Q: What does GGA-PBE give for Al2NP [P3m1] (+2.4% biaxial strain in the (0001) plane) (remark: without LO-TO splitting)?
A: The ω_max(Γ) is 621 cm⁻¹.

Task: estimate the DFT-LDA result for hexagonal RuMo [No. 187] (remark: without LO-TO splitting).
Answer: ω_max(Γ) 173 cm⁻¹

Task: estimate the GGA-PBE result for orthorhombic CoLi2Cl4 [No. 65] (+1.6% uniaxial strain along [100]) (remark: without LO-TO splitting).
Answer: ω_max(Γ) 341 cm⁻¹

Q: What does MACE-MPA-0 (machine-learned potential) give for rhombohedral TaTiCSi [No. 160] (remark: without LO-TO splitting)?
A: The ω_max(Γ) is 547 cm⁻¹.

Q: What does DFT-LDA give for cubic strontium titanium oxide (SrTiO3) [No. 221] (at 20 GPa) (remark: without LO-TO splitting)?
A: The ω_max(Γ) is 673 cm⁻¹.
When SrTiO3 (cubic perovskite, Pm-3m) at ambient pressure is measured, the highest zone-centre phonon is 546.1 cm⁻¹ (single crystal, 300 K, FTIR reflectivity).

Task: estimate the MACE-MPA-0 (machine-learned potential) result for a two-dimensional crystal of tin(II) selenide (SnSe) (+0.75% biaxial strain in its plane) (remark: without LO-TO splitting).
Answer: ω_max(Γ) 185 cm⁻¹

Task: estimate the SevenNet-l3i5 (machine-learned potential) result for monoclinic Ag2Sb8O21 [No. 12] (remark: without LO-TO splitting).
Answer: ω_max(Γ) 883 cm⁻¹

Task: estimate the GGA-PBE result for rock-salt lead(II) telluride (remark: without LO-TO splitting).
Answer: ω_max(Γ) 25 cm⁻¹
Experimentally, PbTe (Fm-3m) has a highest zone-centre phonon of 25.81 cm⁻¹ (rocksalt, single crystal, 100 K, inelastic neutron scattering).

Q: What does GFN1-xTB (tight binding) give for Ga3AlAs4 [Cm] (-1% biaxial strain in the (001) plane) (remark: without LO-TO splitting)?
A: The ω_max(Γ) is 333 cm⁻¹.

Q: What does SevenNet-l3i5 (machine-learned potential) give for InGaN2 [P-4m2] (remark: without LO-TO splitting)?
A: The ω_max(Γ) is 595 cm⁻¹.

Q: What does SevenNet-0 (machine-learned potential) give for monoclinic Ni8GeSi7 [No. 6] (remark: without LO-TO splitting)?
A: The ω_max(Γ) is 360 cm⁻¹.

Task: estimate the Tersoff (force field) result for SiGe [I-4m2] (remark: without LO-TO splitting).
Answer: ω_max(Γ) 508 cm⁻¹
In the lab, Si0.5Ge0.5 (diamond-type random alloy, Fd-3m) shows a highest zone-centre phonon of 490 cm⁻¹ (film, 300 K, Raman scattering).

Task: estimate the PET-OMat-S (machine-learned potential) result for trigonal Pb5Sn2Si [No. 156] (remark: without LO-TO splitting).
Answer: ω_max(Γ) 252 cm⁻¹

Task: estimate the EAM (force field) result for tetragonal PtW [No. 123] (-4.5% uniaxial strain along [110], other dimensions held) (remark: without LO-TO splitting).
Answer: ω_max(Γ) 163 cm⁻¹

Task: estimate the revPBE result for trigonal AlScIn2O4 [No. 164] (remark: without LO-TO splitting).
Answer: ω_max(Γ) 601 cm⁻¹

Task: estimate the MACE-MPA-0 (machine-learned potential) result for tetragonal TiHfPb2O6 [No. 99] (remark: without LO-TO splitting).
Answer: ω_max(Γ) 776 cm⁻¹

Q: What does PET-MAD-S 1.6+D3(BJ) (machine-learned potential) give for cubic double perovskite TaBiBa2O6 (remark: without LO-TO splitting)?
A: The ω_max(Γ) is 792 cm⁻¹.

Task: estimate the SevenNet-0 (machine-learned potential) result for Mn3SeTe2 [Imm2] (remark: without LO-TO splitting).
Answer: ω_max(Γ) 201 cm⁻¹

Q: What does SevenNet-l3i5 (machine-learned potential) give for orthorhombic Lu2SiGe [No. 31] (remark: without LO-TO splitting)?
A: The ω_max(Γ) is 268 cm⁻¹.

Q: What does PET-OMat-S (machine-learned potential) give for tetragonal Pt2CoFe2 [No. 107] (remark: without LO-TO splitting)?
A: The ω_max(Γ) is 238 cm⁻¹.

Task: estimate the MACE-MPA-0 (machine-learned potential) result for CdSnO3 [R32] (-3% biaxial strain in the (0001) plane) (remark: without LO-TO splitting).
Answer: ω_max(Γ) 627 cm⁻¹

Task: estimate the GGA-PBEsol result for rhombohedral TaTiSi2 [No. 166] (remark: without LO-TO splitting).
Answer: ω_max(Γ) 396 cm⁻¹

Q: What does MACE-MPA-0 (machine-learned potential) give for orthorhombic Zr2SnBaO6 [No. 63] (remark: without LO-TO splitting)?
A: The ω_max(Γ) is 736 cm⁻¹.

Q: What does MACE-MPA-0 (machine-learned potential) give for monoclinic Pt7TaSi8 [No. 6] (remark: without LO-TO splitting)?
A: The ω_max(Γ) is 376 cm⁻¹.